Calculated properties

Formula & Symmetry & Case & Method & Remark & Result & experiment \\
\hline
KCdCrBr6 & P312 & - & SCAN & - & maximum spin magnetic moment on a single atom 2.961 Bohr magnetons & - \\
VOCl & - & nanosheet, under an in-plane biaxial strain of +4.8% & hybrid DFT (HSE06) & - & maximum spin magnetic moment on a single atom 1.880 Bohr magnetons & - \\
LiNbO3-type MnTiO$_{3}$ & - & (0001)-plane biaxial strain: -2.4%, cell clamped out of plane & DFT-LDA & - & maximum spin magnetic moment on a single atom 4.455 Bohr magnetons & unstrained MnTiO3 (R3c): ordered moment = 3.9 μB (for Mn, 2 K, neutron diffraction) \\
V$_{2}$NdBaO$_{5}$ & P4/mmm, no. 123 & constrained to the BaNdMn$_{2}$O$_{5}$ lattice & PBEsol+SOC & - & maximum spin magnetic moment on a single atom 2.921 Bohr magnetons; maximum absolute local orbital moment 1.816 Bohr magnetons & - \\
MnSrF$_{6}$ & P312, no. 149 & constrained to the CaMnF$_{6}$ lattice & WC & - & maximum spin magnetic moment on a single atom 2.664 Bohr magnetons & - \\
Co4Si & I4/m & spins parallel & LDA (VWN) & - & maximum spin magnetic moment on a single atom 0.961 Bohr magnetons & - \\
Cr$_{2}$Cu$_{2}$Pb$_{2}$TeS$_{5}$ & Pm, no. 6 & - & DFT (r2SCAN) & - & maximum spin magnetic moment on a single atom 3.014 Bohr magnetons & - \\
OsPbF$_{6}$ & R$\bar{3}$m, no. 166 & - & hybrid DFT (HSE06) & - & maximum spin magnetic moment on a single atom 1.239 Bohr magnetons & - \\
CrAs$_{2}$ & Pnnm, no. 58 & - & DFT (r2SCAN) & not the ground state & maximum spin magnetic moment on a single atom 3.076 Bohr magnetons; relative energy vs. the C2/m polymorph -211.6 meV/atom & - \\
AlInMn$_{2}$ & P4/mmm, no. 123 & - & HLE17 & doubtful: the cells may differ in a second way, such as a distortion that only some of them made, so their differences needn't come from the stated change & maximum spin magnetic moment on a single atom 3.456 Bohr magnetons & - \\
GdSbO$_{4}$ & P2/c, no. 13 & - & SCAN+rVV10 & - & maximum spin magnetic moment on a single atom 6.831 Bohr magnetons & - \\
TiGaInScO$_{6}$ & R3, no. 146 & constrained to the ScInGaCrO$_{6}$ lattice & mBEEF & - & maximum spin magnetic moment on a single atom 0.888 Bohr magnetons & - \\
MnLa$_{2}$ZnO$_{6}$ & R$\bar{3}$, no. 148 & - & optPBE-vdW & - & maximum spin magnetic moment on a single atom 2.700 Bohr magnetons & - \\
Sr3Fe3Si2NbO14 & P321 & spins parallel & hybrid DFT (HSE06) & doubtful: differences from other cells or methods may come from unequal k-meshes, smearings or other settings & maximum spin magnetic moment on a single atom 3.841 Bohr magnetons & Sr3Fe3Si2NbO14 (P321): ordered moment = 3.87 μB (for Fe, 1.8 K, neutron powder diffraction) \\
Cd3MnS3Se & P4/mmm & - & hybrid DFT (HSE06) & not the ground state & maximum spin magnetic moment on a single atom 4.585 Bohr magnetons & - \\
C$_{16}$H$_{24}$F$_{4}$CuN$_{2}$ & C2, no. 5 & - & HSE06+D3 & - & maximum spin magnetic moment on a single atom 0.783 Bohr magnetons & - \\
TiCsI$_{3}$ & P6$_{3}$/mmc, no. 194 & (10$\bar{1}$0) in-plane biaxial strain of -1% & hybrid DFT (HSE06) & - & maximum spin magnetic moment on a single atom 1.542 Bohr magnetons & - \\
UYO$_{4}$ & P4/mmm, no. 123 & (001) in-plane biaxial strain of +1.6% & hybrid DFT (HSE06) & - & maximum spin magnetic moment on a single atom 0.998 Bohr magnetons & - \\
FeLuNO & P4/mmm, no. 123 & uudd state & HISS & - & maximum spin magnetic moment on a single atom 3.589 Bohr magnetons & - \\
C$_{12}$H$_{24}$MnN$_{6}$O$_{2}$S$_{4}$ & P2$_{1}$/c, no. 14 & at a pressure of 2 GPa & r2SCAN+D3(BJ) & - & maximum spin magnetic moment on a single atom 4.301 Bohr magnetons & - \\
C16H24Cl4CuN2 & C2 & - & TPSSh & - & maximum spin magnetic moment on a single atom 0.561 Bohr magnetons & - \\
CoRbCs$_{2}$O$_{6}$ & Fm$\bar{3}$m, no. 225 & - & DFT (r2SCAN) & - & maximum spin magnetic moment on a single atom 1.603 Bohr magnetons & - \\
trigonal CrTi$_{2}$SiC$_{4}$ & P3m1 & - & SCAN & - & maximum spin magnetic moment on a single atom 2.117 Bohr magnetons & - \\
MnCs$_{2}$F$_{6}$ & P$\bar{3}$m1, no. 164 & - & PBEsol+SOC & - & maximum spin magnetic moment on a single atom 2.694 Bohr magnetons; maximum absolute local orbital moment 0.024 Bohr magnetons & - \\